Within r2SCAN+rVV10, Tl2WO4 (C2) is found to have a cell volume per atom of 18.8 Å3/atom.
Within r2SCAN+rVV10, MoSeCl (P-1, #2) is found to have a magnetization M of 0.00 μB per atom.
Within r2SCAN+rVV10, GeAs$_{2}$O$_{7}$ (P2$_{1}$, #4) is found to have a theoretical smallest direct gap of 3.53 eV.
Sr2Ta2O7 (P21/c) was studied in r²SCAN, where its cell volume per atom equals 13.9 Å3/atom. When Sr2Ta2O7 (Cmc21) is measured, the volume is 13.84 Å³/atom (diffraction).
LaCu2Si (P63/mmc) was studied in r²SCAN, where its shear modulus equals 49 GPa and its Young's modulus E equals 124 GPa.
Within r2SCAN+U, scaled to measurement, K$_{2}$CaH$_{4}$F$_{8}$ (P4/nnc, #126) is found to have a r²SCAN+U emission energy E$_{em}$ of Mn²⁺ of 2.16 eV.
silicon carbide (Pbam, #55) was studied in r²SCAN, where its shallow-donor binding energy in the hydrogenic effective-mass approximation equals 53.2 meV, its donor Bohr radius equals 13.5 angstrom and its effective static dielectric constant seen by a point charge equals 10.0.
Within r2SCAN, without spin-orbit coupling, averaged at 300 K, over all directions, AlSi2C2N (Cmc21) is found to have an average effective mass of holes of 0.93 m_e.
Within r²SCAN, Bi$_{2}$Ag$_{37}$ (P-3, #147) (remark: with spin-orbit coupling) is found to have a formation energy ΔE$_{cp}$ relative to the most competing phases of 31 meV/atom.
The (100) surface of Y3Sc7O14 (Amm2) was studied in r²SCAN, where its E$_{surf}$ equals 1.26 J m-2.
The (11-20) facet of SnGeTeS (R3m, #160) was studied in r2SCAN+rVV10, where its E$_{surf}$ equals 0.43 J m-2.
A neutral Te vacancy defect (Vac$_\text{Te}$) in AgBa$_{2}$Li$_{2}$AsTe$_{2}$ (P-3m1, #164) (Te-rich growth conditions) was studied in r2SCAN+rVV10, where its ΔE$_{f}$ equals 4.49 eV.
Within r2SCAN+rVV10, SnCdRhLi (F-43m, #216) is found to have a heat of formation of -0.42 eV atom⁻¹.
Within the study of doping limits (r2SCAN, against HSE06's band edges), N-niobium(V) oxide is found to have a VBM-referenced Fermi energy at the hole-doping limit of 2.00 eV.
Mg8Ni12Ge4C (R3m) (no spin) was studied in r²SCAN, where its cell volume per atom equals 13.3 Å3/atom.
Al$_{2}$Ru$_{2}$CoTi (P-3m1, #164) was studied in r2SCAN, from the Fermi surface, where its mean plasma energy ħω_p equals 3.84 eV.
tin diselenide (Fd-3m, #227) was studied in HSE06, where its theoretical smallest direct gap equals 1.16 eV. Experiment gives SnSe2 (phase not stated) a smallest direct gap of 1.97 eV (single crystal, 77 K, allowed direct transitions, n-type, optical absorption).
Within r²SCAN, HfAs2O7 (Pa-3) is found to have a bulk modulus K of 102 GPa.
The (110) facet of SnLa$_{2}$O (I-42d, #122) was studied in r²SCAN, where its E$_{surf}$ equals 0.57 J m-2.
Within the study of a defect in HSE06 (with r2SCAN+rVV10's lattice and size correction), Zr replacing As (Zr$_\text{As}$) in Ba$_{3}$As$_{2}$Se$_{6}$ (R3c, #161) is found to have a Zr donor level below the conduction band minimum (HSE06) of 1.13 eV, an acceptor transition level of the defect above the valence band maximum (HSE06) of 1.55 eV and a HSE06 depth of the defect's deepest level from the nearer band edge of 1.13 eV.
Within r²SCAN, Hf2Ta4Os2Rh5Sb5Te2 (C2) is found to have a heat of formation of -0.60 eV atom⁻¹.
The (105) facet of Al$_{4}$Co$_{5}$Fe (P4/mmm, #123) was studied in r²SCAN, where its work function φ equals 4.79 eV.
Within r2SCAN+rVV10, MoWSe$_{2}$S$_{2}$ (P3m1, #156) is found to have a volumetric mass density of 7.20 g/cc, a formation energy ΔE$_{cp}$ relative to the most competing phases of 22 meV/atom and a cohesive energy of 5.14 eV atom⁻¹.
Within HSE06, MnMgCu$_{9}$RbSb$_{4}$S$_{13}$ (C2, #5) is found to have a theoretical band gap E$_{g}$ of 1.89 eV.